First-principles data

Q: What does PET-OMat-S (machine-learned potential) give for GeSi2 (No. 74) (at 3 GPa) (remark: without LO-TO splitting)?
A: The highest zone-center phonon frequency is 508 cm⁻¹.

Q: What does GFN1-xTB (tight binding) give for ordered Ge0.25Si0.75C (No. 156) (remark: without LO-TO splitting)?
A: The highest zone-center phonon frequency is 768 cm⁻¹.

Q: What does PBE give for Ti (No. 191) (remark: without LO-TO splitting)?
A: The highest zone-center phonon frequency is 215 cm⁻¹.

Task: estimate the PET-OMAD-S+D3(BJ) (machine-learned potential) result for CuAsCl4 (No. 12) (remark: without LO-TO splitting).
Answer: highest zone-center phonon frequency 285 cm⁻¹

Q: What does LDA give for Mg3SeTe2 (No. 44) (+1.5% biaxial strain parallel to (010)) (remark: without LO-TO splitting)?
A: The highest zone-center phonon frequency is 285 cm⁻¹.

Task: estimate the PET-OMAD-S (machine-learned potential) result for Ga2BSbAs2 (No. 156) (remark: without LO-TO splitting).
Answer: highest zone-center phonon frequency 594 cm⁻¹

Task: estimate the vdW-DF-C09 result for NaAgO2 (No. 12) (sheared by +4.5% between the [010] and [100] axes) (remark: without LO-TO splitting).
Answer: highest zone-center phonon frequency 560 cm⁻¹

Task: estimate the PET-MAD-S 1.6 (machine-learned potential) result for NiSi (No. 59) (remark: without LO-TO splitting).
Answer: highest zone-center phonon frequency 425 cm⁻¹
In the lab, NiSi (Pnma) shows a highest zone-centre phonon of 398 cm⁻¹ (film, Raman scattering at room temperature).

Q: What does PBE give for GeSi3 (R3m) (-1% biaxial strain in the (0001) plane) (remark: without LO-TO splitting)?
A: The highest zone-center phonon frequency is 492 cm⁻¹.
Experimentally, Si0.75Ge0.25 (diamond-type random alloy, Fd-3m) has a highest zone-centre phonon of 502 cm⁻¹ (film, 300 K, Raman scattering).

Q: What does rigid-ion Morse (force field) give for TiSiO4 (No. 65) (+1% biaxial strain parallel to (001)) (remark: without LO-TO splitting)?
A: The highest zone-center phonon frequency is 937 cm⁻¹.

Task: estimate the PET-OMat-S (machine-learned potential) result for ordered Sn0.25Si0.75 (No. 164) (-1.5% biaxial strain parallel to (10-10), zero out-of-plane strain) (remark: without LO-TO splitting).
Answer: highest zone-center phonon frequency 475 cm⁻¹

Q: What does SevenNet-l3i5+D3(BJ) (machine-learned potential) give for ordered AlAs0.75Sb0.25 (No. 156) (remark: without LO-TO splitting)?
A: The highest zone-center phonon frequency is 368 cm⁻¹.